Calculated properties

| Compound | Symmetry | Case | Theory | Mean atomic volume [Å3/atom] | experimental value |
|---|---|---|---|---|---|
| tetragonal Ni2Ta | I4/mmm | - | DFT (PBE) | 13 | volume = 13.23 Å³/atom (diffraction) |
| monoclinic ordered Y3In0.5Al0.5N4 | C2/m | +1.5% [100] uniaxial strain | r2SCAN meta-GGA | 14 | - |
| monoclinic ordered Zr0.5Ti0.5Si | P2_1/m | - | MACE-MPA-0 (machine-learned potential) | 16 | - |
| VSi5C6 | P-4m2 | - | DFT (PBE) | 11 | - |
| Cs2BaTiS4 | P-3m1 | - | PET-OMat-S (machine-learned potential) | 30 | - |
| SnS2 | Fd-3m | - | DFT (PBEsol) | 23 | - |
| tetragonal AuNaF4 | I4/mcm | under biaxial strain of -1% in the (110) plane | DFT (PBEsol) | 14 | unstrained AuNaF4 (I4/mcm): volume = 13.90 Å³/atom (diffraction) |
| tetragonal SnTiSr2O6 | P4/mmm | +1% [100] uniaxial strain | rigid-ion Morse (force field) | 13 | - |
| rhombohedral ordered Ga0.8Al0.2P0.4As0.6 | R3m | - | DFT-LDA | 21 | - |
| cubic AlFe2V | Fm-3m | - | MACE-MPA-0 (machine-learned potential) | 12 | - |
| SnSi3 | P3m1 | - | PET-MAD-S 1.6 (machine-learned potential) | 24 | - |
| trigonal Cd6S3SeTe2 | P3m1 | - | DFT (PBEsol) | 28 | - |
| trigonal ordered Hg0.5Zn0.5S0.75Se0.25 | P3m1 | - | DFT (PBEsol) | 23 | - |
| tetragonal SnHfSr2O6 | P4/mmm | - | DFT (PBEsol) | 14 | - |
| trigonal Ga2AlIn3P6 | P31m | - | PBE+D4 | 23 | - |
| trigonal ordered PbSi0.5Ge0.5N2 | P3m1 | under biaxial strain of +2% in the (0001) plane | r²SCAN+rVV10 | 16 | - |
| In4O4SeS | P-6m2 | +0.5% biaxial strain in the (0001) plane | DFT-LDA | 15 | - |
| rhombohedral NbAgP2 | R-3m | - | DFT (PBEsol) | 16 | - |
| SrCuNiAs2 | I-4m2 | +3% uniaxial strain along [100] | r2SCAN meta-GGA | 18 | - |
| tetragonal FeNiKAs2 | I-4m2 | - | DFT (PBE) | 20 | - |
| hexagonal Al6Ga3Cr3Si | P6_3/mmc | - | DFT (PBE) | 15 | - |
| tetragonal ordered Cd0.6Zn0.4S | I4/mmm | - | DFT (PBEsol) | 18 | - |
| Fe3Co2Pt | P4/mmm | - | DFT (PBEsol) | 12 | - |
| tetragonal GeInSbSe4 | I-4m2 | - | DFT-LDA | 24 | - |